La2PdNiCu [P21/m]
functional: HSE
remark: doubtful: it includes the strain energy of another functional's geometry
E_f: -0.50 eV/atom

Mg2SnSiN4 [P2221, no. 17]
functional: r²SCAN
E_f: -0.87 eV/atom

Lu3Sb3TeO12 [P1, no. 1]
functional: MACE-MPA-0+D3(BJ) (machine-learned potential)
E_f: -2.44 eV/atom

Au2In2BiSb [P-4m2, no. 115]
functional: PET-MAD-S 1.6 (machine-learned potential)
E_f: -0.11 eV/atom

CdBe3Te4 [I-42m]
functional: GGA-PBEsol
E_f: -0.32 eV/atom

Sc4CSn2 [I4/mmm, no. 139]
functional: r²SCAN
E_f: -0.89 eV/atom

Pt3Al [P4/mbm, no. 127]
functional: r²SCAN
remark: doubtful: it includes the strain energy of another functional's geometry
E_f: -0.74 eV/atom
observed: formation enthalpy -280 kJ/mol, or -0.7255 eV/atom (quoted from the de Boer 1988 and Pretorius 1991 compilations)

YZr2Ni9 [R-3m, no. 166]
functional: N12
E_f: -0.42 eV/atom

BaIrGa2 [P63/mmc, no. 194]
functional: SG4
remark: doubtful: it includes the strain energy of another functional's geometry
E_f: -0.47 eV/atom

La8P4S3 [C2/m]
functional: BEEF-vdW
E_f: -1.77 eV/atom

Zr2TaRh [P4/mmm, no. 123]
functional: GGA-PBEsol
E_f: -0.37 eV/atom

CsRbPtC2 [P3m1, no. 156]
functional: rev-vdW-DF2
remark: doubtful: it includes the strain energy of another functional's geometry
E_f: -0.10 eV/atom

Ta2Sn [I4/mmm, no. 139]
functional: GGA-PBEsol
E_f: -0.06 eV/atom

Ba2LaO3 [Immm]
functional: rev-vdW-DF2
remark: doubtful: it includes the strain energy of another functional's geometry
E_f: -2.90 eV/atom

Ti2TaRu3 [Cmmm]
functional: PET-OMat-S (machine-learned potential)
E_f: -0.61 eV/atom

Sn2BiSbSe6 [R3, no. 146]
functional: optB88-vdW
E_f: -0.32 eV/atom